MACE-MPA-0 (machine-learned potential) predicts that Ga2Co2Y(100) surface [P4/nmm, #129] (6.0 Å thick layer) has a surface energy of 1.5 J/m^2.

rev-vdW-DF2 gives Bi8Se5STe6 [Pm] a density ρ of 7.546 g/cm³, a mean nearest-neighbour distance of 3.022 Å, an a-axis length of 7.411 Å, a lattice parameter b of 4.278 Å, a c-axis lattice parameter of 20.03 Å and a β (conventional cell) of 97.11 °.

r²SCAN+SOC predicts that Sc4InSnC2 [P-6m2] has a calculated electronic band gap of 0.0 eV.

SevenNet-l3i5 (machine-learned potential) gives neutral I on the Br site in PdRb2I2Br4 [I4/mmm, #139] (36-atom host supercell, chemical potentials taken from the elemental phases) a ΔEf of 0.3 eV.

HSE06 predicts that CdMg2S3(010) surface [Fdd2, #43] (12.1 Å thick layer) has a mean nearest-neighbour distance of 2.425 Å, a slab thickness between the outermost nuclei of 10.31 Å and a minimum distance between any two atoms of 2.360 Å.

r2SCAN gives neutral Ti on the Ta site (site 1 of 2) in TiTa2C3 [P-3m1, #164] (48-atom host supercell) an average DOS within approximately ±0.4 eV of the Fermi level of 0.295 states/eV per atom.

LDA gives MoVAs4 [Cm, #8] an average DOS within approximately ±0.2 eV of the Fermi level of 0.545 states/eV per atom.

PET-OMat-S (machine-learned potential) gives PtCaGe [P-62m, #189] a V/N of 20 Å³/atom. Experiment gives PtCaGe (Pnma) a volume of 19.59 Å³/atom (diffraction).

HSE06 predicts that Ga2Zn2N2SO [Pm, #6] has an electron effective mass of 0.19 m_0.

PBEsol predicts that a (001) film of Cr3Co (about 8 Å thick ({110} on the underlying cubic axes), with Fe for the outermost Co) (remark: doubtful) has an average DOS within approximately ±0.2 eV of the Fermi level of 1.065 states/eV per atom, a spin polarisation in the vicinity of the Fermi level of 23.53 % and a maximum spin magnetic moment on a single atom of 1.730 μB.

r²SCAN+D3(BJ) predicts that Sn2Ti6O(111) surface [Fm-3m, #225] (9.5 Å thick layer) has a WF of 4.3 eV.

PBEsol predicts that Ir3FeLa2P4 [P-4m2, #115] has an average DOS within approximately ±0.4 eV of the Fermi level of 0.540 states/eV per atom.

r²SCANh gives ScZn3InO6 [R3m] a calculated largest gap near EF of 2.716 eV and a calculated HOMO-LUMO energy gap ΔEHL of 2.716 eV.

HSE06 predicts that a slab cut parallel to the (001) plane of GeO2 (thickness ~10 Å, Se replacing the outermost O atoms) has a WF of 4.8 eV.

PBEsol gives a neutral vacant Au site in AuZr4N3 [P63/mmc, #194] (48-atom host supercell, chemical potentials taken from the elemental phases) a ΔEf of 2.0 eV.

PET-MAD-S 1.6 (machine-learned potential) predicts that Cl substituting for N in rock-salt InN [Fm-3m] (1 in 16) has a ΔE_sub of 0.6 eV.